Simulation summary

MgZn3S4 [Cm] was studied in r2SCAN+D3(BJ), where its computed smallest direct gap equals 2.881 eV. In the lab, Zn0.75Mg0.25S (alloy, P63mc) shows a band gap of 3.95 eV (film, 300 K, optical transmission).
Within r2SCAN+D3(BJ)-ATM, a (1 0 1)-oriented surface of AuLaO [P4/nmm] (3.5 Å thin film) is found to have a computed band gap of 1.5 eV.